Computed values

[PBEsol] Al9CoRuMo [No. 146]: net magnetic moment μ = 0.10 Bohr magnetons per atom
[HSE06] PtCo2Fe9 [No. 123]: net magnetic moment μ = 2.49 Bohr magnetons per atom
[r2SCAN] VNaO2 [No. 13]: net magnetic moment μ = 0.00 Bohr magnetons per atom
[r2SCAN] Al4Nb2Gd [No. 139]: net magnetic moment μ = 1.03 Bohr magnetons per atom
[HSE06] Rh2PuSi2 [No. 139], (100) in-plane biaxial strain of +3% (remark: not the ground state): net magnetic moment μ = 1.08 Bohr magnetons per atom
[mTASK] α′-FeCo, under uniaxial strain of +1.6% in the [001] direction: net magnetic moment μ = 2.47 Bohr magnetons per atom [lab value: unstrained FeCo (Pm-3m): saturation moment per atom 2.4 μB (nearly complete atomic order)]
[r2SCAN] FeMn2Te4 [C2/m]: net magnetic moment μ = 1.42 Bohr magnetons per atom
[PBEsol] NiAg2Sr2O2Se2 [No. 139]: net magnetic moment μ = 0.08 Bohr magnetons per atom
[AM05] Pt3RuNi4 [Pmm2]: net magnetic moment μ = 0.27 Bohr magnetons per atom
[r2SCAN] Au3Pd4Cr [No. 139], AFM stacking of FM (001) layers: net magnetic moment μ = 0.00 Bohr magnetons per atom
[rSCAN] CuAlF5 [Immm]: net magnetic moment μ = 0.14 Bohr magnetons per atom
[r2SCAN] Fe3Pt2PdNi6 [Pmm2], at 10 GPa: net magnetic moment μ = 1.25 Bohr magnetons per atom
[r2SCAN] Al4CuCo5 [No. 123]: net magnetic moment μ = 0.16 Bohr magnetons per atom
[HSE06] BiNiPd6 [No. 123]: net magnetic moment μ = 0.28 Bohr magnetons per atom
[PBEsol] Ti2TaHfO8 [No. 12]: net magnetic moment μ = 0.08 Bohr magnetons per atom
[HSE06] MnIn3Mg2S8 [No. 166], at 1 GPa: net magnetic moment μ = 0.29 Bohr magnetons per atom
[WC] inverse Heusler CoMn2Si: net magnetic moment μ = 0.75 Bohr magnetons per atom
[optPBE-vdW] Ni2Co2Fe3Mn [No. 38], at 15 GPa: net magnetic moment μ = 1.03 Bohr magnetons per atom
[optPBE-vdW] MnCu2SiS3Se [No. 8]: net magnetic moment μ = 0.62 Bohr magnetons per atom
[LDA] CrTiHf2N4 [No. 25]: net magnetic moment μ = 0.23 Bohr magnetons per atom
[PBEsol+SOC] MnCaPH [No. 186] (remark: not the ground state): net magnetic moment μ = 0.90 Bohr magnetons per atom
[SCAN+rVV10] Al3AgMn2 [No. 123]: net magnetic moment μ = 0.82 Bohr magnetons per atom
[r2SCAN] Co5MoTaW [No. 8], using the WTaMoRu5 cell parameters (remark: doubtful): net magnetic moment μ = 1.21 Bohr magnetons per atom
[r2SCAN] Ca2FeMoO6 [I4/m], on the lattice of Sr2FeMoO6: net magnetic moment μ = 0.40 Bohr magnetons per atom [lab value: unstrained Ca2FeMoO6 (B-site ordered monoclinic double perovskite, P21/c): saturation moment per atom 0.36 μB (ceramic, 5 K, SQUID magnetometry)]
[optB86b-vdW] V3TaHf2C4 [No. 164], using the Ti2TaV3C4 cell parameters: net magnetic moment μ = 0.18 Bohr magnetons per atom
[r2SCAN] Ru2V2Ti2NbZr [No. 115]: net magnetic moment μ = 0.00 Bohr magnetons per atom
[PBEsol] InCuCo3Sb [No. 156]: net magnetic moment μ = 0.18 Bohr magnetons per atom
[LDA+U] rhodochrosite (MnCO3), under uniaxial strain of +2% in the [0001] direction: net magnetic moment μ = 0.00 Bohr magnetons per atom
[SCAN] L12 GaFe3: net magnetic moment μ = 1.82 Bohr magnetons per atom
[r2SCAN] RhCo2PdO6 [No. 146], R3-type order, 100% pairs of dissimilar atoms: net magnetic moment μ = 0.30 Bohr magnetons per atom
[PBEsol] NiCoPt6Fe4 [No. 123], at 4 GPa: net magnetic moment μ = 1.31 Bohr magnetons per atom
[r2SCAN] SnAlFe6 [No. 123]: net magnetic moment μ = 1.79 Bohr magnetons per atom